According to hybrid DFT (HSE06), NaCuSe in P4/nmm has a computed minimum direct band gap of 1.257 eV.
At the DFT-PBE level, Ta$_{2}$O$_{5}$ in #139 shows a computed minimum direct band gap of 1.759 eV. Experiment gives Ta2O5 (Amm2) a band gap of 4.0 eV (powder, diffuse reflectance).
According to MACE-MPA-0 (machine-learned potential), ordered Cd$_{0.5}$Mg$_{0.5}$Cl$_{2}$ in #82 (remark: doubtful: it relaxed to a cell whose proportions differ from the given one's by over 8%) has a K$_{0}$ of 5 GPa.
According to SevenNet-0 (machine-learned potential), Ag$_{4}$NaP$_{2}$ in #166 has a minimum optical phonon frequency ω$_{min}$ at the Γ point (imaginary modes negative) of 46.24 cm⁻¹.
According to hybrid DFT (HSE06), ZrS$_{2}$ in #225 has a computed minimum direct band gap of 0.575 eV.
According to DFT (r2SCAN), ordered Si$_{0.5}$Sn$_{0.25}$Ge$_{0.25}$ in #115 has an average volume per atom of 24 A^3/atom.
At the rSCAN level, α-NiS in P63/mmc shows an average volume per atom of 13 A^3/atom. Experimentally, NiS (P63/mmc) has a volume of 13.60 Å³/atom (diffraction).
At the DFT-PBEsol level, GdNi2B2C in I4/mmm shows an enthalpy of formation of -0.5 eV per atom.
At the PBE+D3(BJ) level, VMo$_{2}$WS$_{8}$ in #25 (+3% biaxial strain in the (001) plane) shows a density of electronic states g(E) within roughly 0.4 eV on either side of the Fermi level of 0.249 states/eV per atom, an elastic strain energy of 12.44 meV per atom and a mean biaxial stress (tension positive) of 3.719 GPa.
At the DFT-PBE level, Al$_{10}$W$_{3}$NbTi$_{2}$ in #99 (+3% biaxial strain in the (110) plane, other dimensions held) shows a density of electronic states g(E) within roughly 0.4 eV on either side of the Fermi level of 0.518 states/eV per atom.
At the r2SCAN+rVV10 level, ordered MoS$_{0.5}$Se$_{1.5}$ in #164 (P-3m1 order with 20% unlike pairs) shows an energy relative to the ordered P3m1 structure of 0.922 meV per atom.
At the MACE-MPA-0 (machine-learned potential) level, TaSiC2 in P63mc shows an enthalpy of formation of -0.1 eV per atom.
At the DFT-PBEsol level, Heusler InCu$_{2}$Lu in #225 (remark: without LO-TO splitting) shows a top zone-centre optical mode of 162 cm⁻¹.
At the MACE-MPA-0 (machine-learned potential) level, rock-salt ScBi in Fm-3m shows an average volume per atom of 27 A^3/atom.
At the DFT-PBE level, Ge$_{3}$C in #156 shows an enthalpy of formation of 0.6 eV per atom.
At the DFT (LDA) level, MgTe in F-43m (at 3 GPa) shows a computed electronic band gap of 2.5 eV. When MgTe (F-43m) at ambient pressure is measured, the band gap is 3.6 eV.
At the DFT-PBE level, ordered Sn$_{0.2}$Si$_{0.8}$C in #160 shows an average volume per atom of 12 A^3/atom.
According to mBJ, Ba2NiWO6 in Fm-3m has an electron effective mass m* of 2.59 m_e.
According to DFT (r2SCAN), NdOI in P4/nmm has a net magnetization of 1.0 μB per atom.
At the DFT-PBE level, SmFe4Ge2 in Pnnm shows an enthalpy of formation of -0.3 eV per atom.
At the non-SCC DFTB (tight binding) level, high quartz (SiO$_{2}$) (-2.4% biaxial strain in the (0001) plane) shows an average volume per atom of 13 A^3/atom. Experiment gives unstrained SiO2 (P6222) a volume of 13.23 Å³/atom (diffraction).
At the DFT-PBE level, ZrFe$_{2}$CaO$_{6}$ in #146 shows an enthalpy of formation of -2.1 eV per atom.
At the PET-MAD-S 1.6 (machine-learned potential) level, In$_{5}$Y$_{2}$N$_{7}$ in #166 shows an elastic constant C$_{44}$ of 83.00 GPa, an isotropic Poisson ratio (VRH) of 0.262, an isotropic aggregate V$_{P}$ of 6.243 km s⁻¹, a transverse wave speed c$_{T}$ in a polycrystalline solid of 3.543 km s⁻¹ and a θ$_{D}$ from elastic constants of 497.7 K.
At the DFT-PBEsol level, Zn2SeS in P-4m2 (+2% biaxial strain in the (001) plane, other dimensions held) shows a minimum optical phonon frequency ω$_{min}$ at the Γ point (imaginary modes negative) of 82.05 cm⁻¹.